Simulation summary

* ordered Mg0.5Zn0.5O (#115): GW (G₀W₀@PBEsol) theoretical E_gap 3.57 eV [experiment: Mg0.5Zn0.5O (alloy, P63mc): band gap = 4.5 eV (film)]
* Co6Ir (#148), (10-11)-oriented surface, 4.2 Å film: GGA-PBEsol net spin moment 1.60 μ_B/atom
* O8ScTa2Y (#3): GGA-PBEsol (remark: doubtful) CBM effective mass 1.75 m₀
* Al3Cu2 (#164), (0001)-oriented surface, 15.0 Å film: EAM (force field) specific surface energy 0.99 J m-2
* B2 MgAg (Pm-3m), (110) surface, 9.3 Å film: DFT-LDA (remark: doubtful: it includes the strain energy of another functional's geometry) specific surface energy 1.04 J m-2
* SnGe6C (P3m1), neutral Sn vacancy, 32-atom cell: GFN1-xTB (tight binding) density of states within about 0.4 eV of the Fermi energy 0.281 states/eV per atom
* germanium monosulfide (GeS) (#160), Bi_Ge center, under -3% of biaxial strain in the (0001) plane, 1 in 16: mBJ theoretical occupied-unoccupied gap 0.000 eV
* C3Ge2Pb (#156), V_Ge⁰ center (site 1 of 2), 24-atom cell, from the pure elements: MACE-MPA-0 (machine-learned potential) (remark: doubtful: it relaxed to a cell whose proportions differ from the given one's by over 8%) formation enthalpy 0.36 eV
* rock-salt titanium mononitride (#225), (001)-oriented surface, 6.4 Å film: rev-vdW-DF2 (remark: doubtful: it includes the strain energy of another functional's geometry) specific surface energy 1.66 J m-2
* ordered Cd0.5Zn0.5Te (#122), (110)-oriented surface, 8.9 Å film: HSE06@PBE theoretical E_gap 2.37 eV
* CoMn2Ni (#123), (110)-oriented surface, 8.1 Å film: GGA-PBEsol electron work function 4.76 eV
* HgZnSnSe2S2 (C2): PBE+D3 (remark: doubtful: it includes the strain energy of another functional's geometry) mixing energy relative to HgZnSnS4 and HgZnSnSe4 in the I-4 structure -35.78 meV per atom
* Li4SiGeO6 (Cm): WC (remark: doubtful: it includes the strain energy of another functional's geometry) ΔHf -2.26 eV/atom
* MnNbO4 (Cmmm), Ru substituting for Nb, 1 in 6: WC (remark: doubtful) M_tot per cell 0.065 μB, maximum site-projected spin moment 3.140 μB
* Cd6SSe2Te3 (#156), V_Cd⁰ center (site 2 of 6), 36-atom cell, from the pure elements: GGA-PBEsol formation enthalpy 2.73 eV
* ordered Sc0.5Al0.5N (#156), P_N center (next to 3 Al and 1 Sc), 1 in 18: r2SCANh theoretical largest gap near EF 3.675 eV, theoretical occupied-unoccupied gap 3.675 eV
* CdPbSSe (#160), V_S⁰ center, 28-atom cell, from the pure elements: SCAN (remark: doubtful: it includes the strain energy of another functional's geometry) formation enthalpy 2.68 eV
* ordered In1.5Ga0.5O3 (#146), Ge_Ga center, 1 in 4: GGA-PBE unit-cell parameter a 5.468 Å, unit-cell parameter c 14.47 Å, average nearest-neighbor distance at the 6-coordinate dopant site 1.980 Å, relative variation of the volume per atom 0.713 %
* Ni2Si2Y (#139), V_Si⁰ center, 25-atom cell, from the pure elements: RPBE (remark: doubtful: it includes the strain energy of another functional's geometry) formation enthalpy 2.65 eV
* Cs4SnGeI12 (R-3m): PET-OMAD-S (machine-learned potential) ΔHf -1.02 eV/atom
* PdPtS2Se2 (#2), Br_Se center (next to 2 Pt and 1 Se), 25% Br: r2SCAN+rVV10 M_tot per cell 1 μB, maximum site-projected spin moment 0.329 μB
* GaS2Sb3Se2Te2, ultrathin sheet: r2SCAN+D3(BJ) (remark: doubtful: it includes the strain energy of another functional's geometry) mixing enthalpy ΔH_mix with respect to Sb3GaSe4Te2 and Sb3GaS4Te2 in the same 2D structure 14.32 meV per atom
* tungsten mononitride (WN) (#186), V_N⁰ center, 36-atom cell, N-rich: GGA-PBE formation enthalpy 1.37 eV
* zinc-blende cadmium telluride (#216), (110)-oriented surface, 14.0 Å film: PBE+D3 E_vac − E_VBM 5.29 eV [experiment: ionisation energy = 5.78 eV ((110) face, photothreshold)]